{"formula": "Si2N2O", "sg": "No. 36", "xc": "PET-OMAD-S (machine-learned potential)", "volume per atom [Å³/atom]": 12.0, "experiment": "volume 11.76 Å³/atom (diffraction)"}
{"formula": "PbFe2SnO6", "sg": "No. 123", "xc": "DFT (r2SCAN)", "volume per atom [Å³/atom]": 11.4}
{"formula": "GeGa2Te4", "sg": "No. 160", "case": "-0.8% isotropic strain within the (0001) plane", "xc": "rev-vdW-DF2", "volume per atom [Å³/atom]": 26.9}
{"formula": "cubic Ba2BiTaO6", "case": "ε_[111] = +3%, uniaxial", "xc": "DFT-PBE", "volume per atom [Å³/atom]": 16.6}
{"formula": "Pb3C2Ge", "sg": "P63mc", "xc": "DFT-PBE", "volume per atom [Å³/atom]": 24.4}
{"formula": "Ni3Pd", "sg": "No. 225", "xc": "PET-OMat-S (machine-learned potential)", "volume per atom [Å³/atom]": 12.1}
{"formula": "NbTa3Al4", "sg": "No. 47", "xc": "DFT-PBE", "volume per atom [Å³/atom]": 16.8}
{"formula": "ZrGeO4", "sg": "No. 65", "xc": "DFT-PBEsol", "volume per atom [Å³/atom]": 11.3, "experiment": "ZrGeO4 (I41/a): volume 10.41 Å³/atom (diffraction)"}
{"formula": "CrTi3ZrN5", "sg": "I4mm", "xc": "PET-OMat-S (machine-learned potential)", "volume per atom [Å³/atom]": 10.1}
{"formula": "α-Zr", "case": "ε_[11-20] = +1%, uniaxial", "xc": "DFT-PBE", "volume per atom [Å³/atom]": 23.5, "experiment": "unstrained Zr (P63/mmc): volume 23.28 Å³/atom (diffraction)"}
{"formula": "BaCdF2Cl2", "sg": "R-3m", "xc": "DFT-PBEsol", "volume per atom [Å³/atom]": 24.0}
{"formula": "AgCuAl", "sg": "No. 12", "case": "+1.5% isotropic strain within the (001) plane", "xc": "DFT-PBEsol", "volume per atom [Å³/atom]": 14.4}
{"formula": "Ge5C3", "sg": "No. 156", "xc": "GFN1-xTB (tight binding)", "volume per atom [Å³/atom]": 15.5}
{"formula": "GeSiO4", "sg": "Cmmm", "case": "+2% biaxial strain in the (001) plane", "xc": "rigid-ion Morse (force field)", "volume per atom [Å³/atom]": 9.1}
{"formula": "TaWCo6", "sg": "No. 123", "xc": "SCAN", "remark": "doubtful", "volume per atom [Å³/atom]": 11.4}
{"formula": "PbCdTe2", "sg": "No. 31", "xc": "DFT-PBE", "volume per atom [Å³/atom]": 34.8}
{"formula": "Ge5C7", "sg": "Cm", "xc": "DFT-PBEsol", "volume per atom [Å³/atom]": 11.1}
{"formula": "K3TaNb2O9", "sg": "Amm2", "case": "+1.5% biaxial strain in the (100) plane", "xc": "MACE-MPA-0 (machine-learned potential)", "volume per atom [Å³/atom]": 13.8}
{"formula": "CaMgW2Se8", "sg": "No. 82", "xc": "PET-OMAD-S (machine-learned potential)", "volume per atom [Å³/atom]": 25.7}
{"formula": "ScSi2TaO8", "sg": "I-4", "xc": "DFT-PBE", "volume per atom [Å³/atom]": 9.6}
{"formula": "YSc2InN4", "sg": "No. 99", "xc": "revPBE", "volume per atom [Å³/atom]": 12.9}
{"formula": "4H-ZnS", "xc": "SevenNet-0+D3(BJ) (machine-learned potential)", "volume per atom [Å³/atom]": 19.5, "experiment": "volume 19.81 Å³/atom (4-layer polytype, diffraction)"}
{"formula": "TiGe2", "sg": "No. 71", "xc": "DFT (r2SCAN)", "volume per atom [Å³/atom]": 16.0, "experiment": "TiGe2 (Fddd): volume 15.97 Å³/atom (diffraction)"}
{"formula": "Li2CaSiO4", "sg": "No. 152", "case": "ε_[0001] = -1.2%, uniaxial", "xc": "DFT-PBEsol", "volume per atom [Å³/atom]": 10.6, "experiment": "unstrained Li2CaSiO4 (I-42m): volume 10.33 Å³/atom (diffraction)"}
{"formula": "Sn4ZnSe5", "sg": "No. 139", "case": "P = 6 GPa", "xc": "DFT-PBEsol", "volume per atom [Å³/atom]": 22.8}
{"formula": "Nb2Ti3N5", "sg": "Immm", "xc": "PET-OMat-S (machine-learned potential)", "volume per atom [Å³/atom]": 10.2}
{"formula": "HfZrN2", "sg": "No. 187", "case": "+0.8% isotropic strain within the (0001) plane", "xc": "PET-OMAD-S (machine-learned potential)", "volume per atom [Å³/atom]": 11.7}
{"formula": "Al6PAs3Sb2", "sg": "No. 156", "case": "+0.8% isotropic strain within the (10-10) plane", "xc": "SevenNet-l3i5 (machine-learned potential)", "volume per atom [Å³/atom]": 25.4}
{"formula": "scheelite-type RbO4I", "xc": "MACE-MPA-0 (machine-learned potential)", "volume per atom [Å³/atom]": 21.1, "experiment": "volume 19.04 Å³/atom (diffraction)"}
{"formula": "Zn2Hg2Se3Te", "sg": "No. 6", "case": "ε_[100] = +1.2%, uniaxial", "xc": "DFT (r2SCAN)", "volume per atom [Å³/atom]": 27.5}
{"formula": "AgBiO2", "sg": "P4mm", "case": "at 3 GPa", "xc": "PET-OMAD-S (machine-learned potential)", "volume per atom [Å³/atom]": 14.3}
{"formula": "CuAu-I AlGaAs2", "case": "ε_[100] = -0.5%, uniaxial", "xc": "DFT (LDA)", "volume per atom [Å³/atom]": 22.1}